Tl2Te5 (I4/m)
functional: DFT-LDA
ΔEf: -0.03 eV atom⁻¹

Co3FeGe2O8 (#12)
functional: PBE+U
ΔEf: -1.70 eV atom⁻¹

AlTaO4 (aluminium tantalate) (#115)
functional: DFT (PBE)
remark: doubtful: it includes the strain energy of another functional's geometry
ΔEf: -2.78 eV atom⁻¹

NiPtSi (#156)
functional: MACE-MPA-0 (machine-learned potential)
ΔEf: -0.52 eV atom⁻¹

HgNaSb (#194)
functional: PET-MAD-S 1.6+D3(BJ) (machine-learned potential)
ΔEf: -0.29 eV atom⁻¹

HgZnSTe (#25)
functional: PET-OMAD-S (machine-learned potential)
ΔEf: -0.33 eV atom⁻¹

CdCl2 (cadmium(II) chloride) (#225)
functional: PBE+D3(BJ)
ΔEf: -0.99 eV atom⁻¹
expt.: CdCl2 (R-3m): formation enthalpy = -391 kJ/mol (298 K, thermochemical tables)

LaLuPCl (#160)
functional: SevenNet-0 (machine-learned potential)
ΔEf: -1.69 eV atom⁻¹

TiHfSi2 (Pmmm)
functional: DFT (PBEsol)
ΔEf: -0.56 eV atom⁻¹

WMn3P2As2 (#6)
functional: DFT (r2SCAN)
remark: doubtful: it includes the strain energy of another functional's geometry
ΔEf: -0.33 eV atom⁻¹

Sn3Ti2O10 (#113)
functional: DFT (PBEsol)
remark: doubtful: it includes the strain energy of another functional's geometry
ΔEf: -2.32 eV atom⁻¹

Al3Ga4As6P (#119)
functional: DFT (r2SCAN)
remark: doubtful: it includes the strain energy of another functional's geometry
ΔEf: -0.54 eV atom⁻¹

VMoSSe3 (P3m1)
functional: rev-vdW-DF2
ΔEf: -0.78 eV atom⁻¹

PbSi3C2Ge2 (Amm2)
functional: DFT (PBE)
remark: doubtful: it includes the strain energy of another functional's geometry
ΔEf: 0.51 eV atom⁻¹

In4SeS3 (P-3m1), P-3m1 order with 0% unlike pairs
functional: optB88-vdW
remark: doubtful: it includes the strain energy of another functional's geometry
ΔEf: -0.58 eV atom⁻¹

PbGe4 (I-4m2)
functional: DFT (PBE)
ΔEf: 0.14 eV atom⁻¹